compound & space group & case & measured & theory & remark & result \\
\hline
cubic perovskite PbTiO$_{3}$ & - & Pm-3m starting model & PbTiO3 (P4mm): volume = 12.67 Å³/atom (158 K, diffraction) & DFT (PBE) & - & atomic volume 12.5 A^3/atom \\
tetragonal CaSe$_{2}$ & I4/mmm, #139 & uniaxially strained by +2% along [001] & - & PBEsol+D3 & - & min. optical phonon freq. at Γ (imag. as negative) 11.77 cm-1 \\
cubic Sr$_{2}$HfSnO$_{6}$ & Fm$\bar{3}$m, #225 & - & - & rVV10 & - & CBM effective mass 0.35 m0 \\
monoclinic CdHgIn$_{2}$Al$_{2}$O$_{8}$ & Pm, #6 & - & - & DFT (PBE) & doubtful & directional harmonic mean hole mass ⟨1/m$_{h}$*⟩⁻¹ 2.684 m0 \\
InY2AlN4 & P-4m2 & - & - & GW (G0W0@PBE) & - & calculated smallest valence-to-conduction band gap at the same k-point 1.493 eV \\
tetragonal BaPbHf$_{2}$O$_{6}$ & P4/mmm, #123 & +1.5% (110) biaxial strain & - & MACE-MPA-0 (machine-learned potential) & - & atomic volume 14.9 A^3/atom \\
α-cristobalite SiO$_{2}$ & - & - & volume = 14.40 Å³/atom (338 K, diffraction) & BKS (force field) & - & atomic volume 13.2 A^3/atom \\
MgO & - & pressure: 3 GPa & - & TPSS & - & CBM effective mass 0.36 m0 \\
cubic CaFeO$_{3}$ & - & - & CaFeO3 (Pnma): ordered moment = 3.5 μB (for Fe, the larger of two Fe moments, in a spiral model, at 15 K, by neutron diffraction, on a powder) & DFT (PBE) & - & near-Fermi-level density of states (DOS, window half-width ≈ 0.2 eV) 0.212 states/eV per atom; electron spin polarization in an energy window around E$_{F}$ -27.04 %; largest atomic spin magnetic moment 2.833 Bohr magnetons \\
tetragonal CaGa$_{2}$Si$_{2}$ & P4mm, #99 & - & - & PET-OMat-S (machine-learned potential) & - & atomic volume 24.2 A^3/atom \\
hexagonal AlB$_{5}$N$_{6}$ & P$\bar{6}$2m, #189 & - & - & GFN1-xTB (tight binding) & doubtful & directional harmonic mean hole mass ⟨1/m$_{h}$*⟩⁻¹ 1.472 m0 \\
orthorhombic PdNi$_{5}$Sn$_{2}$ & Pmm2, #25 & in the PdAg$_{5}$Sn$_{2}$ lattice & - & DFT (PBE) & - & mean nearest-neighbor separation 2.599 Å; mean bond length between the Ni site and its 12 nearest neighbours 2.958 Å \\
tetragonal MnO$_{2}$ & P4$_{2}$nm, #102 & - & MnO2 (P42/mnm): ordered moment = 2.34 μB (for Mn) & r2SCAN+rVV10 & - & directional harmonic mean hole mass ⟨1/m$_{h}$*⟩⁻¹ 1.725 m0; largest atomic spin magnetic moment 2.694 Bohr magnetons \\
trigonal Ti$_{2}$S & P$\bar{3}$m1, #164 & - & Ti2S (Pnnm): volume = 14.72 Å³/atom (diffraction) & SevenNet-0 (machine-learned potential) & - & atomic volume 16.3 A^3/atom \\
hexagonal-diamond Ge & - & +3% [1$\bar{1}$00]/[0001] shear strain & unstrained Ge (4-layer polytype, P63/mmc): highest zone-centre phonon = 299 cm⁻¹ (powder, Raman) & Tersoff (force field) & without LO-TO splitting & highest Γ-point phonon frequency 336 cm-1 \\
InGaMgO4 & R3m & +3% biaxial strain in the (0001) plane & - & DFT (PBEsol) & - & E(ε) − E(0) 15.89 meV per atom; average in-plane normal stress (+ tensile, − compressive) 7.158 GPa \\
YAlN2 & P4/mmm & on the lattice of YScN2 & - & DFT (PBEsol) & - & C$_{44}$ 135.3 GPa \\
Cu2ZnO4 & I41/amd & - & - & DFT (r2SCAN) & without LO-TO splitting & highest Γ-point phonon frequency 696 cm-1 \\
trigonal In$_{2}$GaAs$_{3}$ & P3m1, #156 & - & - & r2SCAN+D4 & doubtful: the gap is so narrow that the bands may be crossed or inverted & calculated smallest valence-to-conduction band gap at the same k-point 0.093 eV \\
trigonal MgZn$_{2}$Se$_{3}$ & P3m1, #156 & - & - & MS2 & doubtful: it includes the strain energy of another functional's geometry & ΔE$_{f}$ -0.87 eV/atom \\
Na3As-type Na$_{3}$Sb & - & - & band gap = 1.1 eV (α) & HSE06@PBE & - & calculated smallest valence-to-conduction band gap at the same k-point 1.018 eV \\
Ir2AgCuAl12 & P3m1 & at 5 GPa & - & DFT (r2SCAN) & - & volumetric change -4.130 % \\
hexagonal CdS & P$\bar{6}$m2, #187 & - & CdS (F-43m): volume = 24.81 Å³/atom (diffraction) & optB88-vdW & - & atomic volume 21.4 A^3/atom \\
orthorhombic Ca$_{2}$HfSnO$_{6}$ & Pmm2, #25 & - & - & HSE06@PBE & - & calculated smallest valence-to-conduction band gap at the same k-point 4.980 eV \\